Computed values

Q: What does GGA-PBEsol give for ZnBi₂F₈(010) [C2/m, no. 12] (7.3 Å film)?
A: The valence band maximum below the vacuum level is 7.68 eV.

Task: estimate the optPBE-vdW result for a (110) surface slab of WIr₂Al (about 10 Å thick, with Ag for the outermost Al).
Answer: N(E) within ~0.2 eV of E_F 0.606 states/eV per atom

Q: What does GGA-PBEsol give for a neutral Mg-on-Co antisite in MgCoNi2C [P4/mmm] (30-atom cell, from the pure elements)?
A: The formation energy is 1.45 eV.

Task: estimate the PET-MAD-S 1.6 (machine-learned potential) result for La₃Au₂Ag₃ [P6̄2m, no. 189].
Answer: enthalpy of formation -0.53 eV/atom

Q: What does HSE give for As(P) in monazite-type bismuth phosphate (1 in 4)?
A: The computed maximum gap around the Fermi energy is 5.037 eV and the computed ε(lowest unoccupied) − ε(highest occupied) is 5.037 eV.
In experiments on undoped BiPO4 (P21/c), the band gap is 3.92 eV (powder, diffuse reflectance).

Q: What does HSE12s give for Cd₁₁RuTe₁₂ [C2, no. 5]?
A: The computed maximum gap around the Fermi energy is 0.438 eV, the computed ε(lowest unoccupied) − ε(highest occupied) is 0.438 eV and the maximum spin magnetic moment on a single atom is 1.595 Bohr magnetons.

Task: estimate the GGA-PBEsol result for the (11-20) surface of Li3CuCl4 [R3m] (7.6 Å film).
Answer: electron affinity 2.49 eV

Q: What does r²SCAN give for neutral v(Pt) (4-fold site) in BaPt₂As₂ [I4/mmm, no. 139] (30-atom cell)?
A: The average outward breathing displacement of the defect's nearest neighbours is 0.216 Å and the displacement d_max of the most displaced host atom is 0.278 Å.

Task: estimate the r²SCAN result for the (100) surface of TaCoNi [I4mm] (6.2 Å film) (remark: doubtful).
Answer: workfunction 4.11 eV

Q: What does rev-vdW-DF2 give for Zr substituting for Ca in BaCaZnIn [F-43m] (1 in 8) (remark: doubtful)?
A: The N(E) within ~0.4 eV of E_F is 0.731 states/eV per atom.

Task: estimate the vdW-DF2 result for the (010) surface of AgCdAlTe3 [Cm] (11.1 Å film).
Answer: computed VBM–CBM gap 1.32 eV

Task: estimate the optB88-vdW result for Br(B) in AlB2-type titanium diboride (1 in 16).
Answer: N(E) within ~0.4 eV of E_F 0.378 states/eV per atom

Task: estimate the r²SCAN result for MnSn₂O₂Cl₂ [C2/m, no. 12] (remark: not the ground state; doubtful: it includes the strain energy of another functional's geometry).
Answer: enthalpy of formation -1.50 eV/atom

Q: What does TM give for Y₂Rh₂Au [P4/mbm, no. 127] (remark: doubtful: it includes the strain energy of another functional's geometry)?
A: The enthalpy of formation is -0.68 eV/atom.

Task: estimate the r²SCAN result for a sheet of Bi2S2Se.
Answer: electron affinity 5.22 eV

Task: estimate the HISS result for Hf₂S₃(112̄0) [R3̄, no. 148] (6.1 Å film) (remark: doubtful: it includes the strain energy of another functional's geometry).
Answer: surface energy γ 0.90 J m-2

Q: What does r²SCAN give for Y2AuZn3Ga4 [C222]?
A: The lattice parameter a is 5.871 Å, the b-axis lattice constant is 5.873 Å and the lattice parameter c is 10.62 Å.

Task: estimate the HISS result for AsSeCl [P63mc].
Answer: CBM effective mass 0.29 mₑ

Q: What does r²SCAN give for V2Pd3Au3 [Fmmm]?
A: The net spin moment is 0.66 μ_B/atom.

Task: estimate the v2-sregTM result for La₂InGa(110) [Fm3̄m, no. 225] (13.5 Å film).
Answer: N(E) within ~0.2 eV of E_F 0.774 states/eV per atom

Q: What does HISS give for the (11-20) surface of NdAlH6 [R-3m] (6.3 Å film) (remark: doubtful: this k-mesh is coarse for a metal)?
A: The electron affinity is 2.75 eV.

Task: estimate the r²SCAN result for Al₂VO₅(001) [Cmcm, no. 63] (14.3 Å film).
Answer: workfunction 5.70 eV

Q: What does r²SCAN give for neutral Cᵢ in HfZrCSb [P3̄m1, no. 164] (32-atom cell)?
A: The displacement d_max of the most displaced host atom is 0.650 Å.

Q: What does GGA-PBEsol give for Hf₂CoNiSi₂ [R3m, no. 160]?
A: The N(E) within ~0.4 eV of E_F is 1.025 states/eV per atom, the electron spin polarization in an energy window around E_F is -9.15 % and the maximum spin magnetic moment on a single atom is 0.284 Bohr magnetons.